Simulation summary

GFN1-xTB (tight binding) predicts that PbSi3C2Ge2 in No. 156 (at p = 6 GPa) has an atomic volume of 16.3 A^3/atom.
PET-MAD-S 1.6 (machine-learned potential) predicts that SiGe in No. 51 (at p = 6 GPa) has an atomic volume of 20.0 A^3/atom.
GGA-PBE predicts that Ga3P2As in Cc (-2% biaxial strain in the (001) plane) has an atomic volume of 21.5 A^3/atom.
PBE+D3(BJ) gives Bi3SbTe6 in No. 160 (+2% (0001) biaxial strain) an atomic volume of 33.7 A^3/atom.
GGA-PBE predicts that VTiO4 in No. 14 has an atomic volume of 10.3 A^3/atom.
GGA-PBEsol gives Hf3N2 in No. 160 an atomic volume of 13.6 A^3/atom.
GGA-PBE gives cubic trihafnium tetranitride in No. 220 (+2% (111) biaxial strain) an atomic volume of 11.1 A^3/atom. Experiment gives unstrained Hf3N4 (I-43d) a volume of 10.75 Å³/atom (diffraction).
GGA-PBEsol gives TaWCN in No. 6 an atomic volume of 10.5 A^3/atom.
SevenNet-l3i5 (machine-learned potential) gives GaIrLi2 in No. 216 an atomic volume of 13.5 A^3/atom. When GaIrLi2 (Fm-3m) is measured, the volume is 13.77 Å³/atom (diffraction).
LDA gives Te3MoO12 in No. 229 an atomic volume of 13.3 A^3/atom.
GGA-PBEsol predicts that Mg2CdAsP in Pmm2 (-2.4% uniaxial strain along [010]) has an atomic volume of 20.1 A^3/atom.
LDA predicts that Pd2NiCd in Pmm2 (spins alternating (010) planes) has an atomic volume of 14.1 A^3/atom.